SnC (tin carbide) (space group P6₃mc); HSE03; theoretical lowest direct band-gap energy E_dir: 1.594 eV
1T-platinum diselenide, -1.2% uniaxial strain along [1-100]; PBE+D3(BJ) (remark: without LO-TO splitting); highest-frequency Γ mode without LO–TO splitting: 218 cm⁻¹
NiSi (nickel monosilicide) (space group Pmmn), +0.5% uniaxial strain along [010]; PBEsol; density of states within about 0.2 eV of the Fermi energy: 0.275 states/eV per atom; avg. Fermi velocity v_F: 5.901 10⁵ m/s
defect chalcopyrite cadmium gallium selenide, +4.5% biaxial strain in the (001) plane; LDA; volume per atom: 25.3 Å³/atom [expt.: unstrained CdGa2Se4 (I-4): volume = 25.28 Å³/atom (diffraction)]
AlSb (aluminum antimonide), at 1.5 GPa; PBE0@PBE; theoretical lowest direct band-gap energy E_dir: 3.053 eV [expt.: AlSb (F-43m) at ambient pressure: smallest direct gap = 2.3 eV]
HfWO₅ (space group I4mm); PET-OMat-S (machine-learned potential) (remark: without LO-TO splitting); highest-frequency Γ mode without LO–TO splitting: 991 cm⁻¹
Co3Au (space group Pm-3m), +3% uniaxial strain along [111]; PBEsol; volume per atom: 12.3 Å³/atom
AuCuV2Se4 (space group P-6m2), at 10 GPa; PBE; lattice parameter along the a axis: 3.176 angstrom; c: 15.78 angstrom; density: 8.170 g/cm3; mean nearest-neighbor separation: 2.364 angstrom; min. V–1NN distance: 2.416 angstrom; longest V–neighbour distance in the first coordination sphere: 2.428 angstrom
Al₂GeSiO₇ (space group Cm); r2SCAN; mean high-frequency relative permittivity: 3.000; isotropically averaged refractive index n(λ → ∞): 1.732
InAlPSb (space group P3m1); PBE+D3(BJ) (remark: without LO-TO splitting); highest-frequency Γ mode without LO–TO splitting: 409 cm⁻¹
Sn₄SeSTe₂ (space group P4/mmm); r2SCAN; density: 5.954 g/cm3; mean nearest-neighbor separation: 3.082 angstrom; lattice parameter along the a axis: 6.165 angstrom; c: 6.172 angstrom; average Sn-site bond length (6 nearest neighbors): 3.084 angstrom
Ce₂Co₂AlAs (space group P4mm); PET-OMat-S (machine-learned potential); bulk modulus B_0: 58 GPa